1. Sb2STe2 (R3m), nanosheet, number of layers: 1: HSE06 (remark: doubtful) ionization potential (IP) 5.0 eV
2. ZrOSe (P4/nmm), (100) slab, 7.3 Å thick film: PBEsol ionization potential (IP) 5.1 eV
3. HfTiO4 (hafnium titanate) (P21/m), (010) slab, 5.8 Å thick film: r2SCAN ionization potential (IP) 7.9 eV
4. YSc2In3N6 (C2/m), (100) surface, 9.8 Å film: PBEsol ionization potential (IP) 4.4 eV
5. SnGeO4 (Cmmm), (010) slab, 10.0 Å thick film: r2SCAN+rVV10 ionization potential (IP) 7.5 eV
6. GaP (gallium phosphide), (110) slab, 7.8 Å thick film: PBE+D3 ionization potential (IP) 5.2 eV [experiment: ionisation energy = 6.01 eV ((110) face)]
7. β-mercury sulfide, (110) slab, 6.2 Å thick film: PW91 ionization potential (IP) 5.5 eV [experiment: HgS (phase not stated): ionisation energy = 5.9 eV (photoelectric threshold)]
8. PbTiBr6 (R3), sheet, 1 layer: LDA ionization potential (IP) 6.8 eV
9. alpha-PbO2-type SnO2 (Pbcn), (001) surface, 10.5 Å film: HSE06@PBE ionization potential (IP) 8.6 eV [experiment: SnO2 (P42/mnm): ionisation energy = 8.6 eV]
10. Cd3SSe2 (I-4m2), (100) slab, 4.3 Å thick film: PBE ionization potential (IP) 5.8 eV
11. In2GaAs3 (Imm2), (010) surface, 12.6 Å film: LDA ionization potential (IP) 4.8 eV
12. antifluorite lithium selenide, (111) slab, 17.4 Å thick film: r2SCAN ionization potential (IP) 4.8 eV
13. HgZnTe2 (R3m), (11-20) slab, 8.9 Å thick film: PBE+D3 ionization potential (IP) 5.0 eV
14. InScO3 (P63/mmc), (10-10) slab, 9.0 Å thick film: LDA ionization potential (IP) 6.0 eV
15. In3Ga2AlP6 (C2), (100) slab, 18.0 Å thick film: HSE06@PBE ionization potential (IP) 5.7 eV
16. AlN (aluminum nitride), (001) slab, ~8 Å thick, outermost Al replaced by Sc: r2SCAN ionization potential (IP) 2.4 eV
17. InGaSe2 (P3m1), sheet, 1 layer: rev-vdW-DF2 (remark: doubtful) ionization potential (IP) 6.2 eV
18. Cu2GaAlO4 (P-3m1), (11-20) surface, 5.9 Å film: r2SCAN+D3(BJ)-ATM ionization potential (IP) 4.8 eV
19. CdZnSe2 (P3m1), (11-20) slab, 6.2 Å thick film: LDA ionization potential (IP) 6.1 eV
20. HfSnS4 (Imma), (110) slab, 10.3 Å thick film: PBE0@PBE ionization potential (IP) 7.2 eV
21. Pt3S3Te2Se, nanosheet: HSE06@PBE (remark: doubtful) ionization potential (IP) 5.4 eV
22. NaHS, (100) film, about 11 Å thick (on the ordered crystal's own axes), with Ag for the outermost Na: LDA+SOC ionization potential (IP) 5.9 eV
23. MgCd2SeTe2 (Cm), (010) slab, 9.0 Å thick film: PBEsol ionization potential (IP) 5.7 eV
24. wurtzite indium antimonide (P63mc), (10-10) slab, 15.7 Å thick film: LDA ionization potential (IP) 4.7 eV [experiment: InSb (F-43m): ionisation energy = 4.8 eV (sum of gap and electron affinity)]
25. tetragonal hafnia, (100) slab, 9.0 Å thick film: LDA ionization potential (IP) 5.4 eV
26. InAl2As3 (P3m1), (11-20) slab, 4.1 Å thick film: HSE06@PBE ionization potential (IP) 5.8 eV
27. MgZnSSe (P3m1), (11-20) slab, 4.1 Å thick film: PBE+U ionization potential (IP) 6.4 eV
28. Ga2Al3Sb5 (C2), (100) slab, 9.7 Å thick film: PBE ionization potential (IP) 4.6 eV
29. β-tin nitride, (0001) slab, 3.5 Å thick film: r2SCAN ionization potential (IP) 6.3 eV [experiment: Sn3N4 (Fd-3m): ionisation energy = 5.9 eV (film)]
30. ZrTiO4 (zirconium titanate) (Pmma), (100) slab, 7.8 Å thick film: HSE06 ionization potential (IP) 7.7 eV
31. Na4OBr2 (I4/mmm), (001) slab, 21.8 Å thick film: HSE06@PBE ionization potential (IP) 5.4 eV
32. BiSbSeTe2, nanosheet: LDA ionization potential (IP) 5.4 eV